Simulation summary

rev-vdW-DF2 predicts that the (010) surface plane of TiGeSi in Fdd2 (thickness t = 6.5 Å) has a work function of 4.25 eV.

WC predicts that the (0001) surface plane of Fe$_3$Sn in P6$_3$/mmc (thickness t = 6.4 Å) has a work function of 4.45 eV.

PBE+D3 predicts that the (100) surface plane of Li$_2$AgCd in F$\bar{4}$3m (thickness t = 11.4 Å) has a work function of 3.70 eV.

PW91 predicts that the (10$\bar{1}$0) surface plane of rubidium graphite in P6/mmm (thickness t = 8.5 Å) has a work function of 2.47 eV.

DFT-PBEsol gives the (001) surface of CoPd in C2/m (17.5 Å film) a work function of 4.89 eV.

optB86b-vdW gives the (110) surface plane of B2 nickel monoaluminide (thickness t = 10.2 Å) a work function of 4.92 eV. Measurements on it find a work function of 4.81 eV (CsCl structure (B2), (110) face, photoemission low-energy cutoff).

PBE+D3(BJ) predicts that a sheet of YMoSe3 in P3m1 (2 layers) (remark: doubtful) has a work function of 5.96 eV.

rSCAN predicts that the (0001) surface plane of hcp iron (thickness t = 7.7 Å) (remark: doubtful) has a work function of 5.30 eV. Measurements on Fe (Im-3m) find a work function of 4.67 eV.

DFT-r2SCAN predicts that the (11-20) surface of FeNiCu in P3m1 (6.2 Å film) has a work function of 4.23 eV.

MS2 predicts that the (100) surface plane of ZrPtGe$_2$ in Pmn2$_1$ (thickness t = 6.2 Å) has a work function of 4.43 eV.

DFT-PBE gives the (100) surface plane of ordered RuGe$_{0.5}$Si$_{0.5}$ in P2$_1$ (thickness t = 14.4 Å) a work function of 4.56 eV.

WC predicts that the (100) surface plane of CaBe$_2$Ge$_2$ in P4/nmm (thickness t = 7.9 Å) has a work function of 3.87 eV.